formula & space group & case & theory & volume per atom [Å³ per atom] & lab value \\
\hline
TaVO5 & Pm & - & MACE-MPA-0 (machine-learned potential) & 13.2 & TaVO5 (Pnma): volume 16.19 Å³/atom (diffraction) \\
Ca3Hf3Al2C2 & P-4m2 & - & PET-OMat-S (machine-learned potential) & 20.6 & - \\
W2SSe3 & P3m1 & - & GFN1-xTB (tight binding) & 18.3 & - \\
B1 NaF & - & +2% (111) biaxial strain & PET-OMat-S+D3(BJ) (machine-learned potential) & 12.6 & unstrained NaF (Fm-3m): volume 12.49 Å³/atom (341 K, diffraction) \\